rev-vdW-DF2 gives gamma-gallium selenide (R3m) (biaxially strained by +2.4% in the (0001) plane, cell otherwise fixed) (remark: without LO-TO splitting) a highest zone-center phonon of 286 cm-1. As measured, unstrained GaSe (γ, R3m) has a highest zone-centre phonon of 307.4 cm⁻¹ (single crystal, 298 K, A1 mode, Raman scattering).

RPBE predicts that MgAgAs-type ScAuSn ([001] axis strained by +3%, remaining dimensions unchanged) (remark: without LO-TO splitting) has a highest zone-center phonon of 181 cm-1.

SevenNet-0+D3(BJ) (machine-learned potential) predicts that GaAlO3 (R3c) (remark: without LO-TO splitting) has a highest zone-center phonon of 704 cm-1.

MACE-MPA-0 (machine-learned potential) gives La2FeGaO6 (P4/mmm) (remark: without LO-TO splitting) a highest zone-center phonon of 581 cm-1.

DFT (PBEsol) gives Pb2HfNbO6 (P4/mmm) (remark: without LO-TO splitting) a highest zone-center phonon of 685 cm-1.

r2SCAN meta-GGA predicts that HfTaN2 (P-6m2) (remark: without LO-TO splitting) has a highest zone-center phonon of 658 cm-1.

MACE-MPA-0 (machine-learned potential) predicts that CoGe2NiSi4 (Pm) (remark: without LO-TO splitting) has a highest zone-center phonon of 354 cm-1.

DFT-LDA gives ZrSe2 (P42/nmc) (remark: without LO-TO splitting) a highest zone-center phonon of 235 cm-1.

DFT (PBE) gives rhombohedral barium titanate (uniaxial strain ∥ [0001]: +2%) (remark: without LO-TO splitting) a highest zone-center phonon of 563 cm-1. In the lab, unstrained BaTiO3 (R3m) shows a highest zone-centre phonon of 522 cm⁻¹ (single crystal, Raman scattering).

DFT (PBEsol) gives BaCuTeF (P4/nmm) (remark: without LO-TO splitting) a highest zone-center phonon of 245 cm-1.

MACE-MPA-0 (machine-learned potential) predicts that GaAlNP (Pmm2) (remark: without LO-TO splitting) has a highest zone-center phonon of 498 cm-1.

DFT (PBE) gives SnSiC2 (P63mc) (-1% uniaxial strain along [0001]) (remark: without LO-TO splitting) a highest zone-center phonon of 870 cm-1.